DFT results

compound; symmetry; system; functional; mean atomic volume [A^3/atom]; experiment
cubic CsPbCl3; Pm-3m, cubic; at 2 GPa; PBE+D3(BJ); 34; CsPbCl3 (Pm-3m) at ambient pressure: volume = 35.22 Å³/atom (diffraction)